HgTe (space group F-43m), (110) surface, 13.8 Å film by r2SCAN+D4 -> conduction band minimum below the vacuum level 4.47 eV [experimental value: HgTe (F-43m): electron affinity 5.5 eV]
wurtzite ZnO(10$\bar{1}$0) surface (space group P6$_{3}$mc), 8.5 Å film by HSE06@PBE -> calculated band gap E$_{g}$ 2.63 eV [experimental value: bulk ZnO (wurtzite, P63mc): band gap 3.37 eV]
Si2CGe (space group P3m1) by r2SCAN -> density of states N(E) averaged over approximately E$_{F}$ ± 0.4 eV 0.129 states/eV per atom
ordered Ta$_{0.5}$Nb$_{0.5}$C (space group R$\bar{3}$m), neutral Nb antisite on the Ta site, 28-atom cell by PBEsol -> mean radial shift ⟨Δr⟩ of the defect's first neighbours (negative if inward) 0.016 Å, largest displacement of a host atom 0.017 Å
Ba1 C1 Cl1 N1 S1(010) surface (space group P2$_{1}$/m), 11.4 Å film by PBE -> ionization energy 5.57 eV
Al2 Ga3 In1 N6 (space group P3m1), neutral H interstitial defect, 36-atom cell by PBE (remark: doubtful) -> total spin magnetic moment of the cell 0.125 μ_B, maximum spin magnetic moment on a single atom 0.016 μ_B
Co2 Ge1(010) surface (space group Pnma), 3.8 Å film by PBEsol -> density of states N(E) averaged over approximately E$_{F}$ ± 0.2 eV 0.950 states/eV per atom, DOS spin polarization near E$_{F}$ -53.51 %, maximum spin magnetic moment on a single atom 1.516 μ_B
C3 Ge1 Si4 (space group P$\bar{4}$3m), B-on-Si substitution, 1 in 32 by PET-MAD-S 1.6 (machine-learned potential) -> substitution energy 1.08 eV
layered alpha-LiAlO$_{2}$, neutral O vacancy, under -0.75% of biaxial strain in the (0001) plane ({111} on the underlying cubic axes), 28-atom cell by PBE -> calculated largest spacing between adjacent energy levels near the Fermi level 4.309 eV, calculated E$_{LUMO}$ − E$_{HOMO}$ 4.309 eV
Mo1 Nb2 W2(100) surface (space group C2/m), 6.6 Å film by PBE -> average nearest-neighbor distance 2.639 Å, geometric slab thickness excluding atomic radii 4.888 Å, minimum interatomic distance 2.586 Å
PdAu (space group P2/m), (001) surface, 4.6 Å film by PBEsol -> calculated band gap E$_{g}$ 0.00 eV
Ga1 In2 P3(100) surface (space group I$\bar{4}$m2), 4.0 Å film by RPBE -> calculated smallest direct gap 1.602 eV
Mo1 Pd1 Se6 Ti1 (space group Cm), 2D sheet, 2 layers by r2SCAN+rVV10 -> calculated band gap E$_{g}$ 0.00 eV
TaNbS4, sheet by PBEsol -> WF 6.05 eV
S1 Ti1 (space group P$\bar{6}$m2) by PBEsol -> lattice parameter a 3.220 Å, c 3.185 Å, crystallographic density D$_{x}$ 4.641 g/cm³, average nearest-neighbor distance 2.448 Å, minimum interatomic distance 2.448 Å [experimental value: a = 3.287, c = 3.21 Å (powder); S1 Ti1 (P63/mmc): density 4.46 g/cm³]
ordered SrHf$_{0.75}$Zr$_{0.25}$O$_{3}$ (space group P4/m) by HSE06@PBE -> calculated band gap E$_{g}$ 5.83 eV